First-principles data

crystal	space group	case	expt.	theory	remark	result
bismuth tellurochloride (10-13)	P63mc	-	-	r²SCAN+rVV10	-	surface energy per unit area 0.4 J/m2
Ca7ZnSc16Se32	C2/m	-	-	HSEsol	-	mean atomic volume 24 Å3/atom
Ni2BiS	I4/mmm	-	-	r²SCAN+rVV10	-	mean atomic volume 17 Å3/atom
arsenic telluride	P21/m	-	As2Te3 (C2/m): volume = 28.45 Å³/atom (diffraction)	HSE06+D3	-	mean atomic volume 26 Å3/atom
ordered Ga0.75Al0.25N	Pm	-	-	r²SCAN	-	hydrogenic donor binding energy 37.9 meV; donor Bohr radius 20.2 Å; effective static dielectric constant seen by a point charge 9.4
potassium chromite	R-3m	-	-	r²SCAN	-	ρ 4.28 g cm⁻³; formation energy ΔE_cp relative to the most competing phases -52 meV/atom; cohesive energy E_c 4.65 eV per atom
Ag2ZnSiS4	I-4	-	-	r²SCAN	-	magnetic moment per atom 0.0 μ_B/atom
HfTi2AlN (130)	Cmcm	-	-	r²SCAN	on (130), O next to Al and Hf, H to Hf and Ti	r2SCAN energy of H2O fragments coadsorbed on neighboring sites -2.67 eV
Ca4Mg3 (11-20)	R-3	-	-	r²SCAN	-	electron work function 2.9 eV
DyCu2Si2	I4/mmm	-	-	r²SCAN	-	shear elastic modulus 81 GPa; Young's modulus 200 GPa
ordered Mg0.5Cd0.5O	R-3m	-	-	r²SCAN	-	minimum anti-site pair energy 0.44 eV
CuGaSeS	I212121	-	-	r²SCAN	-	magnetic moment per atom 0.0 μ_B/atom
Co3Ir2	C2/m	-	-	r²SCAN	63% if the elements aren't told apart	area fraction of the dominant facet family in the Wulff shape 33 %
Ca2BiO2(AsO4)	Cmc21	-	-	r²SCAN	-	ΔH_f -2.3 eV per atom
strontium pyrotantalate	Cmcm	ion: Cu, by: interstitial, directions: 1	-	r²SCAN (on a learned potential's structures, which DFT didn't relax again where its forces were small, with any size correction from that potential's own relaxations)	-	diffusion barrier of interstitial copper along the most favourable path 0.195 eV
La2HgO2S2	C2/m	-	-	r²SCAN	-	magnetic moment per atom 0.0 μ_B/atom
ScZr3C3O	Amm2	slab: large	-	r²SCAN	-	r2SCAN-calculated hydrogen adsorption energy ΔE_H -0.36 eV
Ba3Hf2O7	I4/mmm	-	-	DD-r²SCANH with spin-orbit coupling	-	calculated E_gap 6.2 eV
NaIrO3	Cmcm	-	-	PBEsol	-	magnetic moment per atom 0.0 μ_B/atom
CsAsSe3	P21/c	-	-	r²SCAN+rVV10	-	ρ 4.36 g cm⁻³; formation energy ΔE_cp relative to the most competing phases 41 meV/atom; cohesive energy E_c 2.96 eV per atom
ScFeB4	Pbam	Ne in an interstitial position (Ne_i)	-	r²SCAN	-	E_b of one added Ne atom -7.23 eV; ΔV_rel(Ne_i) 16.1 Å3; change in total magnetization of the cell upon insertion of one Ne atom 4.02 μ_B
La4PtCu3	Pm	-	-	r²SCAN	-	calculated E_gap 0.0 eV
spinel magnesium chromite	-	neutral O-site vacancy (VO)	-	r²SCAN+U	-	change in total supercell magnetisation on introducing a vacancy 0.00 μ_B
LiTa3O8	P2	-	-	HSE06	-	calculated E_gap 4.8 eV
Gd7Ni8AlO16	P-1	-	-	HSE06	-	mean atomic volume 15 Å3/atom
Ta2W2O11	R-3m	Mo substitutional on Ta (MoTa)	-	derived from HSE06, and from the study of a defect (r²SCAN+rVV10, against HSE06's band edges)	-	ionized donor formation energy with the Fermi level at the conduction band minimum 1.74 eV
La3NdHf4O14	R-3m	-	-	DD-RSH-CAM	4f levels left out	calculated DD-RSH-CAM E_g(min. direct) − E_g(fundamental) 0.02 eV
CaSnO3	R-3	-	CaSnO3 (perovskite type, Pnma): density = 5.572 g/cm³ (X-ray cell volume)	HSE06	-	calculated minimum direct band gap 5.13 eV; ρ 5.14 g cm⁻³; formation energy ΔE_cp relative to the most competing phases -10 meV/atom
Ag2HgGeSe2S2	C2	(100) surface	-	r²SCAN	may be polar	surface energy per unit area 0.8 J/m2
Sc5Pd3 (104)	P4/mmm	-	-	r²SCAN	-	surface energy per unit area 1.2 J/m2
YInS3	P212121	-	-	r²SCAN	-	magnetic moment per atom 0.0 μ_B/atom
sodium gadolinium fluoride	P1	-	-	r²SCAN	the magnetic order is undecided	magnetic moment per atom 1.2 μ_B/atom